Calculated properties

Crystal; Space group; System; Theory; Remark; Result; expt.
HfSSe; P3m1; -; LDA; -; computed bandgap energy 0.40 eV; -
Cu3Ni; Pm-3m; Mn substituting for Cu, 16.7% Mn; PBEsol; -; "electronic density of states near the Fermi level (within about 0.4 eV) 0.396 states/eV per atom; spin polarization near the Fermi level -4.72 %; total spin moment m_s of the cell 4.483 μB; max. atomic spin moment m_s 3.475 μB"; -
BeGePAs; R3m; (11-20) surface, 9.4 Å film; r2SCAN+D3(BJ); -; ionization potential 5.19 eV; -
ordered Sc₀.₅In₀.₅N; P4/mmm; Ti(Sc), 1/8 substitution; PBEsol; doubtful; "total spin moment m_s of the cell 0.159 μB; max. atomic spin moment m_s 0.065 μB"; -
LaPt₂Si₂; I4/mmm; Laᵢ⁰, 25-atom supercell; PBEsol; -; largest displacement of a host atom 1.564 Å; -
GdSb; Fm-3m; -; PBE; -; net magnetization 3.51 μB/atom; -
delta-TiH₂; -; V(H)⁰, 48-atom supercell; r2SCAN; -; "mean radial displacement of the defect's first coordination shell (positive outward) -0.034 Å; largest displacement of a host atom 0.034 Å"; -
CuBiSCl₂; Cmcm; Biᵢ⁰, 30-atom supercell; PBE+D3(BJ); -; "computed largest energy gap near the Fermi level 0.610 eV; computed HOMO-LUMO gap 0.000 eV"; undoped CuBiSCl2 (orthorhombic Cmcm): band gap 1.25 eV (powder, UV-vis-NIR diffuse reflectance)
ordered PtS₀.₅Se₁.₅; Cm; two-dimensional crystal, 1 monolayer; rev-vdW-DF2; -; computed minimum direct energy gap 1.536 eV; -
SnCuO₂; P4mm; two-dimensional crystal, 4L; PBE+D3(BJ); -; density of states at the Fermi level 0.299 states/eV per atom; -
ZnSiSb2; R3m; Ga substituting for Zn, 1 in 7; r2SCAN+SOC; -; electronic density of states near the Fermi level (within about 0.4 eV) 0.199 states/eV per atom; -
DyNiSb; F-43m; -; PBEsol; -; lattice parameter a 6.266 Å; a = 6.298 Å (MgAgAs type (half-Heusler))
RuCoGeSi; P21; (100) surface, 4.6 Å film; PBEsol; -; "electronic density of states near the Fermi level (within about 0.2 eV) 0.757 states/eV per atom; spin polarization near the Fermi level -29.00 %; max. atomic spin moment m_s 0.440 μB"; -
GeBi₂Se₂Te₂; R3m; two-dimensional crystal, 1 monolayer; LAK; -; computed bandgap energy 1.02 eV; -
(11-20) BaMgC₂O₆ surface; R-3m; film thickness 10.2 Å; HSE06@PBE; -; electron affinity 2.04 eV; -
GeC₇; P-43m; Ca(Ge), 1/8 substitution; r2SCAN; doubtful: it includes the strain energy of another functional's geometry; substitution energy 8.63 eV; -
Si₂CGe; Pmn2₁; -; revPBE; -; electronic density of states near the Fermi level (within about 0.2 eV) 0.128 states/eV per atom; -
ordered In₀.₅Ga₀.₂₅Al₀.₂₅N; P3m1; -; PBEsol; -; "lattice parameter a 3.330 Å; unit cell dimension c 10.95 Å"; -
(010) ordered Hf₀.₅ZrTi₀.₅N surface; Amm2; film thickness 3.8 Å; optB88-vdW; doubtful: it includes the strain energy of another functional's geometry; specific surface energy 2.45 J/m^2; -
TiTaCo6; P4/mmm; neutral H interstitial, 32-atom cell; PBE; -; electronic density of states near the Fermi level (within about 0.4 eV) 1.015 states/eV per atom; -
Hg2SeTe; R3m; (11-20) surface, 4.6 Å film; PET-MAD-S 1.6+D3(BJ) (machine-learned potential); -; specific surface energy 0.25 J/m^2; -
ordered Hf₀.₇₅Zr₀.₂₅S₂; C2/m; V(S)⁰ (site 3 of 4), supercell size: 24 atoms, reference: pure elements; MACE-MPA-0 (machine-learned potential); doubtful: it includes the strain energy of another functional's geometry; formation energy E_f 3.24 eV; -
ZrMoTe₄; P2₁/m; -; rVV10; -; average bond length from Mo to its 8 closest atoms 2.882 Å; -
(001) MoAlB MAB phase surface; -; film thickness 6.2 Å; r2SCAN+rVV10; doubtful: it includes the strain energy of another functional's geometry; specific surface energy 3.19 J/m^2; -
Al₂InGa₃Sb₆; C2; -; r2SCAN; doubtful: it includes the strain energy of another functional's geometry; mixing enthalpy with respect to C222 InGaSb₂ and C222 AlGaSb₂ -0.799 meV/atom; -
NbW₂GeSi₅; Cm; Ge(W)⁰ (next to 2 Ge and 8 Si), supercell size: 27 atoms, reference: pure elements; PBE; doubtful: it includes the strain energy of another functional's geometry; formation energy E_f 4.36 eV; -
(11-20) ordered ZnSe₀.₅Te₀.₅ surface; P3m1; film thickness 8.3 Å; PW91; -; computed bandgap energy 2.03 eV; bulk ZnSe0.5Te0.5 (alloy, F-43m): band gap 2.3 eV
(100) NbW surface; Cmmm; film thickness 6.4 Å; PW91; -; electronic density of states near the Fermi level (within about 0.2 eV) 1.816 states/eV per atom; -
(110) ordered Zr₀.₅Ti₀.₅Si₂ surface; C2/m; film thickness 7.0 Å; PBE; -; workfunction 3.32 eV; -
Al2PAs; R3m; (11-20) surface, 9.9 Å film; PBE; -; ionization potential 5.47 eV; -
zinc-blende SiGe; F-43m; (110) surface, 9.9 Å film, hydrogen-capped; r2SCAN; -; electron affinity 3.35 eV; -
ordered MoS₁.₅Se₀.₅; Pmn2₁; two-dimensional crystal, 2L; HSE06@PBE; doubtful; ionization potential 5.87 eV; -